Simulation summary

* Ti2TaMoAl12 (P4/mmm, No. 123): EAM (force field) (remark: doubtful: it relaxed to a cell whose proportions differ from the given one's by over 8%) cell volume per atom 16.9 A^3/atom
* C40 tantalum disilicide (P6422, No. 181), uniaxial strain ε = -1.5% along [1-100]: DFT (r2SCAN) cell volume per atom 14.3 A^3/atom [experiment: unstrained TaSi2 (P6422): volume = 14.47 Å³/atom (diffraction)]
* Cu4ClI3 (Cm): GFN1-xTB (tight binding) cell volume per atom 27.5 A^3/atom
* HfZrO4 (I41md): DFT-PBE cell volume per atom 13.0 A^3/atom
* Ni (nickel) (Fm-3m, No. 225): DFT (LDA) cell volume per atom 10.0 A^3/atom [experiment: volume = 10.94 Å³/atom (diffraction)]
* CuAu-type GaInP2: PET-OMAD-S (machine-learned potential) cell volume per atom 22.7 A^3/atom
* Hf3N2 (R3m, No. 160): DFT-PBEsol cell volume per atom 13.6 A^3/atom
* Na2Te (sodium telluride) (Fm-3m, No. 225): SevenNet-l3i5 (machine-learned potential) cell volume per atom 33.1 A^3/atom [experiment: volume = 32.60 Å³/atom (diffraction)]
* Sb4S3Se3 (Pm, No. 6): r2SCAN+D3(BJ) cell volume per atom 26.0 A^3/atom
* InGaNAs (R3m, No. 160): MACE-MPA-0 (machine-learned potential) cell volume per atom 19.5 A^3/atom
* AuTlTe2 (I-4m2, No. 119): DFT-PBEsol cell volume per atom 28.6 A^3/atom
* Si2CGe (P3m1, No. 156), uniaxial strain ε = +0.75% along [1-100]: DFT-PBEsol cell volume per atom 14.9 A^3/atom
* In4Te2SeS (P3m1): DFT (LDA) cell volume per atom 30.4 A^3/atom
* SnO (Pmn21): DFT (LDA) (remark: doubtful: it relaxed to a cell whose proportions differ from the given one's by over 8%) cell volume per atom 16.9 A^3/atom [experiment: SnO (P4/nmm): volume = 17.46 Å³/atom (diffraction)]
* KNaO (F-43m, No. 216), at 20 GPa: PBE+D3(BJ) cell volume per atom 13.6 A^3/atom
* TaNb2TiCo8 (P3m1, No. 156), uniaxial strain ε = +1% along [0001]: DFT-PBE cell volume per atom 12.6 A^3/atom
* KNaNiF4 (I4mm, No. 107): PET-OMat-S+D3(BJ) (machine-learned potential) cell volume per atom 14.1 A^3/atom
* PtNiO4 (C2/m, No. 12), (100)-plane biaxial strain: -1%: PBE+D3(BJ) cell volume per atom 11.1 A^3/atom
* AlSb (F-43m), -1.5% biaxial strain in the (110) plane: PET-MAD-S 1.6 (machine-learned potential) cell volume per atom 29.0 A^3/atom [experiment: unstrained AlSb (F-43m): volume = 28.86 Å³/atom (diffraction)]
* Tl2MnCoI6 (P-3m1): PET-OMat-S (machine-learned potential) cell volume per atom 37.9 A^3/atom
* PbZnSSe (P3m1, No. 156), at 2 GPa: SevenNet-l3i5 (machine-learned potential) cell volume per atom 27.7 A^3/atom
* Ni4AuCuSn2 (Amm2, No. 38): PET-OMat-S (machine-learned potential) cell volume per atom 14.2 A^3/atom
* AlCo (R-3m): DFT-PBEsol cell volume per atom 12.0 A^3/atom
* Mg3AlGaO6 (R3m, No. 160): DFT-PBEsol cell volume per atom 10.9 A^3/atom